Computed values

Formula & Symmetry & System & expt. & Theory & Remark & Computed direct band gap [eV] \\
\hline
Ge$_{2}$Si & No. 119 & - & - & GW (G₀W₀@PBE) & - & 0.953 \\
GeSi2 & P-3m1 & +1.2% biaxial strain in the (0001) plane & - & GW (G₀W₀@PBE) & - & 1.461 \\
wurtzite AlSb & - & - & AlSb (zincblende, F-43m): smallest direct gap = 2.4 eV & PBE0 & - & 2.195 \\
rock-salt AgBr & No. 225 & - & AgBr (phase not stated): smallest direct gap = 4.44 eV (4.2 K, exciton peak plus binding energy, optical absorption) & PBE0@PBE & - & 4.255 \\
ordered PbS$_{0.875}$Se$_{0.125}$ & No. 10 & biaxially strained by -1.5% in the (001) plane & - & HSE & - & 0.674 \\
ordered Ba$_{0.5}$Ca$_{0.5}$HfO$_{3}$ & No. 123 & - & - & GGA-PBE & - & 4.103 \\
LiInNCl & R3m & - & - & GW (G₀W₀@PBE) & - & 1.841 \\
ordered Ge$_{0.125}$Si$_{0.875}$ & No. 6 & - & - & GGA-PBEsol & - & 0.597 \\
Te$_{2}$MoO$_{9}$ & No. 65 & - & - & HSE06@PBE & - & 2.831 \\
MgGeSi$_{2}$N$_{4}$ & No. 82 & pressurized to 8 GPa & - & r²SCAN & doubtful: the gap is so narrow that the bands may be crossed or inverted & 1.289 \\
ordered Cd$_{0.25}$Zn$_{0.75}$Se$_{0.75}$Te$_{0.25}$ & No. 8 & under uniaxial strain of -3.6% in the [010] direction, other dimensions fixed & - & HSE06@PBE & - & 1.094 \\
KNbO$_{3}$ & No. 38 & [001], [010] shear strain component = +4.5% & - & GGA-PBE & - & 2.778 \\
ordered Rb$_{0.5}$K$_{0.5}$CaF$_{3}$ & No. 225 & uniaxial strain ∥ [001]: +2% & - & HSE06@PBE & - & 8.483 \\
4H-ZnS & - & biaxially strained by -1.6% in the (0001) plane & unstrained ZnS (4H, P63mc): band gap = 3.85 eV & AM05 & - & 2.510 \\
In$_{7}$P$_{5}$As$_{2}$ & No. 5 & C2-ordered, unlike-pair fraction 43% & - & HSEsol & - & 0.953 \\
ordered LiTa$_{0.5}$Nb$_{0.5}$O$_{3}$ & No. 38 & biaxially strained by +3% in the (100) plane & - & GGA-PBE & - & 3.479 \\
Ba$_{2}$SnTiO$_{6}$ & No. 225 & - & - & PBE+U & - & 2.584 \\
SnHfO4 & Pnc2 & - & - & GW (G₀W₀@PBE) & - & 4.622 \\
ordered Zr$_{0.5}$Ti$_{0.5}$O$_{2}$ & No. 119 & - & Zr0.5Ti0.5O2 (alloy, Pbcn): band gap = 3.65 eV (diffuse reflectance at room temperature) & HSE & - & 4.158 \\
SrGeTeS$_{6}$ & No. 149 & - & - & LDA & doubtful: the gap is so narrow that the bands may be crossed or inverted & 0.281 \\
SiO$_{2}$ & No. 64 & uniaxial strain ∥ [010]: +1% & unstrained SiO2 (P42/mnm): optical gap = 8.75 eV (single crystal, 290 K, optical absorption threshold) & HSE06@PBE & - & 7.181 \\
SnPbO$_{2}$ & No. 129 & - & - & LDA & - & 1.504 \\
ordered In$_{0.5}$Al$_{0.5}$Sb & No. 115 & uniaxial strain ∥ [001]: +2.4% & - & PBE+D4 & - & 0.423 \\
Al$_{6}$P$_{5}$As & No. 156 & same cell size and shape as Ga$_{6}$P$_{5}$As & - & HSE06@PBE & - & 2.753 \\